DFT-PBEsol gives the (010) surface of Sc3In2N5 in Immm (4.5 Å film) a calculated minimum direct energy gap of 1.432 eV.

LAK predicts that a two-dimensional (2D) nanosheet of In6Se5S in Cm, #8 (2-layer) has a calculated minimum direct energy gap of 1.883 eV.

HSE06@PBE gives a (10-10)-oriented surface of InGaS3 in R32, #155 (3.7 Å thick) a calculated minimum direct energy gap of 2.966 eV. Experiment gives bulk InGaS3 (P61) a band gap of 2.73 eV (imaging spectroscopic ellipsometry).

HSE06@PBE gives the (11-20) surface of In2AlSb3 in P3m1 (4.5 Å film) a calculated minimum direct energy gap of 1.870 eV.

DFT-r2SCAN predicts that the (100) surface of Zn6SeTe5 in C2 (6.4 Å film) has a calculated minimum direct energy gap of 1.901 eV.

HSE06@PBE predicts that cubic double perovskite BYNO has a calculated minimum direct energy gap of 4.880 eV. Experimentally, it has a band gap of 3.8 eV (powder, diffuse reflectance).

DFT-PBE gives WMoO6 in Pmn21, #31 a calculated minimum direct energy gap of 2.179 eV.

HSE06@PBE gives a (10-10)-oriented surface of wurtzite germanium carbide in P63mc, #186 (film thickness: 11.3 Å, termination: H) a calculated minimum direct energy gap of 3.473 eV.

HSEsol gives chalcopyrite CuGaSe2 in I-42d a calculated minimum direct energy gap of 1.026 eV. In experiments on it, the band gap is 1.7 eV (chalcopyrite).

HSE06@PBE gives a (1 1 0)-oriented surface of zinc-blende tin carbide (film thickness: 9.0 Å, termination: H) a calculated minimum direct energy gap of 2.587 eV.

DFT-PBE predicts that a (1 1 0)-oriented surface of zinc-blende indium arsenide (8.6 Å thick) has a calculated minimum direct energy gap of 0.862 eV. Experiment gives bulk InAs (F-43m) a band gap of 0.35 eV (300 K).

DFT (LDA) predicts that the (100) surface of HfO2 in P42/nmc (5.4 Å film) has a calculated minimum direct energy gap of 2.584 eV. When bulk HfO2 (monoclinic, P21/c) is measured, the smallest direct gap is 5.61 eV (powder, 300 K, diffuse reflectance).

HSE06@PBE predicts that a (110) film of InSb (about 9 Å thick, with Bi for the outermost Sb) has a calculated minimum direct energy gap of 0.990 eV.

DFT-PBEsol predicts that SnO2 in P3121 has a calculated minimum direct energy gap of 1.875 eV. Experimentally, SnO2 (P42/mnm) has a band gap of 3.5 eV (approximate).

DFT-r2SCAN gives a (1 0 0)-oriented surface of barium zirconate in I4/mcm, #140 (6.0 Å thick) a calculated minimum direct energy gap of 4.160 eV. In experiments on bulk BaZrO3 (cubic perovskite, Pm-3m), the smallest direct gap is 4.89 eV (UV-visible transmittance).

DFT-PBEsol gives the (010) surface of Cd4SSeTe2 in Cm (4.4 Å film) a calculated minimum direct energy gap of 1.999 eV.

DFT (LDA) predicts that a (1 0 1)-oriented surface of bct carbon in I4/mmm, #139 (film thickness: 4.3 Å, termination: H) has a calculated minimum direct energy gap of 3.801 eV. Experimentally, bulk C (diamond, Fd-3m) has a smallest direct gap of 7.2 eV (298 K).

DFT-PBEsol gives the (010) surface of HfSnO4 in P21/m (7.0 Å film) a calculated minimum direct energy gap of 2.850 eV.

DFT-HSE06 predicts that the (0001) surface of α-quartz SiO2 in P3121 (12.7 Å film) has a calculated minimum direct energy gap of 5.498 eV. Experiment gives bulk SiO2 (P42/mnm) an optical gap of 8.75 eV (single crystal, 290 K, optical absorption threshold).

r2SCANh predicts that the (11-20) surface of HgSnCO in R3m (14.5 Å film) has a calculated minimum direct energy gap of 0.818 eV.

HSEsol gives a (0 1 0)-oriented surface of TiGeO4 in Cmmm, #65 (13.0 Å thick) a calculated minimum direct energy gap of 2.833 eV.

HSE06@PBE gives a two-dimensional (2D) nanosheet of alpha-mercuric iodide in P42/nmc, #137 (3-layer) a calculated minimum direct energy gap of 2.307 eV. As measured, bulk HgI2 (red tetragonal, P42/nmc) has a band gap of 2.1 eV (300 K).

DFT-PBEsol gives a slab cut parallel to the (110) plane of potassium chloride (thickness ~9 Å, Cs replacing the outermost K atoms) a calculated minimum direct energy gap of 4.002 eV.

PBE0@PBE predicts that Cs2PtCl3I3 in R3m, #160 has a calculated minimum direct energy gap of 2.815 eV.